Calculated properties

crystal; symmetry; system; experimental value; theory; volume [Å^3/atom]
ScIrGa2; Cmcm; at 6 GPa; -; hybrid DFT (HSE06); 16
InMg3Pd3; R-3m, #166; -; -; r2SCAN+SOC; 18
S4Se2Sn2Ti; P-3m1, #164; -; -; r2SCAN+rVV10; 23
Co2GaGe2; P-3m1, #164; -; -; SevenNet-l3i5 (machine-learned potential); 14
AgRh2Ru; P4/mmm, #123; -; -; rev-vdW-DF2; 15
AsF4O4Sb3; P1, #1; -; -; r2SCAN+D3(BJ)-ATM; 17
Ba5CaGa2O2; I4/mmm, #139; -; -; DFT-PBEsol; 29
Al2In2N3P; Cm, #8; -; -; HISS+SOC; 15
Pt2Se3Te; P3m1; -; -; r2SCAN+D3(BJ); 22
GaIr3Sc2; R-3m, #166; -; -; DFT (r2SCAN); 16
CHfSbZr; P63mc, #186; -; -; PET-OMat-S (machine-learned potential); 18
AgBiF4; P4/mmm, #123; -; -; SevenNet-l3i5 (machine-learned potential); 16
Li2GaBO4; I-4; -; -; optB86b-vdW; 9
SSb2SeTe; P21/m, #11; (010)-plane biaxial strain: +2%; -; MACE-MPA-0+D3(BJ) (machine-learned potential); 28
GeMgO3; C2/m, #12; -; GeMgO3 (C2/c): volume 10.88 Å³/atom (293 K, diffraction); DFT-PBEsol; 11
Ge3N4; P31c; -2.4% uniaxial strain along [11-20]; -; DFT (r2SCAN); 12
ilmenite-type MgO3Ti; -; (11-20)-plane biaxial strain: +1%; unstrained MgO3Ti (R-3): volume 10.26 Å³/atom (diffraction); rigid-ion Morse (force field); 11
LiBiTe2; R-3m; -; -; DFT-PBEsol; 28
Mo2Nb3Ta2; R-3m, #166; -; -; DFT-PBEsol; 17
TiZrW2Si2; I4mm; -; -; DFT-PBEsol; 16
PdRh2Zn3; P4/mmm, #123; (100)-plane biaxial strain: +1%; -; HSE12s; 14
GeSi5; Imm2, #44; external pressure of 4 GPa; -; DFT (r2SCAN); 20
CoPt3Si8; Pm-3m, #221; -; -; hybrid DFT (HSE06); 15
ordered Cd0.5Hg0.5S; P3m1, #156; -; -; DFT (LDA); 24